DFT (r2SCAN) run on NbVN2 (P-6), -1.5% biaxial strain in the (0001) plane finished: mean atomic volume = 9.5 Å^3/atom
PET-OMAD-S (machine-learned potential) run on trigonal SrSn2Si2 (P-3m1, trigonal), +0.75% [0001] uniaxial strain finished: mean atomic volume = 25.7 Å^3/atom
PET-MAD-S 1.6 (machine-learned potential) run on InVO4 (I41/a) finished: mean atomic volume = 11.0 Å^3/atom; vs measured: InVO4 (Cmcm): volume 13.53 Å³/atom (diffraction)
DFT (PBEsol) run on simple cubic Sn (remark: doubtful) finished: mean atomic volume = 27.9 Å^3/atom; vs measured: Sn (I41/amd): volume 27.06 Å³/atom (298 K, diffraction)
DFT-LDA run on orthorhombic CdHg4Te5 (Imm2, orthorhombic) finished: mean atomic volume = 33.6 Å^3/atom
DFT-LDA run on trigonal HfZrSnTe6 (P3m1, trigonal) finished: mean atomic volume = 29.1 Å^3/atom
EAM (force field) run on Au3Mg (Pm-3m) finished: mean atomic volume = 17.6 Å^3/atom; vs measured: Au3Mg (Cmcm): volume 16.92 Å³/atom (diffraction)
PET-OMAD-S (machine-learned potential) run on tetragonal MgLi6Zn (P4/mmm, tetragonal) finished: mean atomic volume = 17.8 Å^3/atom
DFT (PBEsol) run on monoclinic PtAgCu4 (Pm, monoclinic), (001)-plane biaxial strain: +1% finished: mean atomic volume = 13.1 Å^3/atom
EAM (force field) run on trigonal WMoAl10 (P312, trigonal), -0.5% [1-100] uniaxial strain finished: mean atomic volume = 17.0 Å^3/atom
DFT (PBEsol) run on K2SeBr6 (Fm-3m) finished: mean atomic volume = 30.8 Å^3/atom; vs measured: volume 30.91 Å³/atom (diffraction)
DFT (PBE) run on monoclinic HfZr2N3 (P2/m, monoclinic) finished: mean atomic volume = 12.0 Å^3/atom
PBE+U run on MgMnVO4 (Cmcm) finished: mean atomic volume = 12.1 Å^3/atom
DFT-LDA run on trigonal PbSiCSn (P3m1, trigonal) finished: mean atomic volume = 19.0 Å^3/atom
SevenNet-0 (machine-learned potential) run on RuNiSi4 (R-3m), at 8 GPa finished: mean atomic volume = 13.6 Å^3/atom
DFT (PBEsol) run on monoclinic Pb3Hg2Te5 (C2/m, monoclinic), (100)-plane biaxial strain: +2.4% finished: mean atomic volume = 31.2 Å^3/atom